Calculated properties

formula & space group & system & functional & remark & result & measured \\
\hline
rhombohedral RbTe$_{2}$Se$_{6}$ & #166 & at 2 gigapascals & DFT-r2SCAN & - & relative change in volume ΔV/V$_{0}$ -6.995 % & - \\
tetragonal Hf$_{2}$Ba$_{2}$N$_{3}$F$_{3}$ & #115 & - & DFT-PBE & - & a-axis lattice constant 4.243 Å; cell length c 8.801 Å; calculated density 7.658 g/cm^3; average nearest-neighbour interatomic distance 2.297 Å & - \\
tetragonal WSi2 & I4/mmm & -1% biaxial strain in the (100) plane & revPBE & - & calculated E$_{gap}$ 0.00 eV & WSi2 (hexagonal, P6222): band gap 0.4 eV (film, resistivity vs temperature) \\
CoSn & Pm-3m & - & DFT (LDA) & - & net magnetic moment μ 0.20 μB/atom & - \\
monoclinic Ti$_{2}$Sc$_{2}$O$_{7}$ & #12 & - & PBE0 & - & calculated lowest direct bandgap 6.252 eV & - \\
trigonal W$_{2}$Nb & #164 & - & DFT-r2SCAN & - & formation energy per atom 0.40 eV per atom & - \\
ilmenite-type cadmium metastannate & - & biaxially strained by +3% in the (10$\bar{1}$0) plane & DFT-PBEsol & - & E$_{strained}$ − E$_{unstrained}$ 13.50 meV per atom; average in-plane stress (σ$_{xx}$ + σ$_{yy}$)/2 (tensile > 0) 5.532 GPa & - \\
InNaO & P4/mmm & +2.4% biaxial strain in the (001) plane & DFT-PBEsol & - & electronic density of states near the Fermi level (within about 0.2 eV) 0.227 states/eV per atom; mean magnitude of the group velocity on the Fermi surface 5.332 10⁵ m/s; E$_{strained}$ − E$_{unstrained}$ 5.018 meV per atom; average in-plane stress (σ$_{xx}$ + σ$_{yy}$)/2 (tensile > 0) 1.990 GPa & - \\
monoclinic ordered RuGe$_{0.5}$Si$_{0.5}$ & #4 & -2.25% [010] uniaxial strain & HSE06@PBE & doubtful: the gap is so narrow that the bands may be crossed or inverted & calculated E$_{gap}$ 0.13 eV & unstrained RuGe0.5Si0.5 (alloy, P213): band gap 0.2 eV (electrical transport) \\
BaScGeH & P-6m2 & - & DFT-PBE & - & shear modulus (VRH average) 26.59 GPa; isotropic Young's modulus in the Voigt–Reuss–Hill (VRH) scheme 66.75 GPa; ν$_{H}$ 0.255; longitudinal wave velocity of the polycrystalline aggregate 4.191 km/s; S-wave velocity of the polycrystalline material 2.403 km/s; θ$_{D}$ from the mean sound velocity 279.1 K & - \\
tetragonal Sn$_{2}$PbBaO$_{6}$ & #123 & - & DFT-PBEsol & doubtful: it includes the strain energy of another functional's geometry & formation energy per atom -1.82 eV per atom & - \\
Cu3Au-type Cu$_{3}$Pd & - & biaxially strained by +2% in the (001) plane & PET-OMat-S (machine-learned potential) & without LO-TO splitting & top zone-centre optical mode 231 cm-1 & - \\